Calculated properties

At the HSE06 hybrid DFT level, Fr3Ca2H7 [I4/mmm] shows a computed least direct gap of 3.75 eV, a computed band gap with spin-orbit coupling of 3.70 eV and a computed least direct gap with spin-orbit coupling of 3.70 eV.
According to r²SCAN+U, Mn3O2F4 [P-1] has a computed least direct gap of 0.51 eV.
At the HSE06 hybrid DFT level, RbClO2 [Cmcm] shows a computed least direct gap of 4.75 eV and a computed band gap with spin-orbit coupling of 4.23 eV.
According to GW (G0W0@r²SCAN), titanium(III) oxychloride [Pmmn] has a computed least direct gap of 1.83 eV, a computed band gap with spin-orbit coupling of 1.83 eV, a quasiparticle weight at valence top of 0.68 and a quasiparticle weight at conduction bottom of 0.71. Experiment gives TiOCl (Pmmn) an optical gap of 2.0 eV (at an unstated temperature, by optical spectroscopy) and a band gap of 1.8 eV (bulk).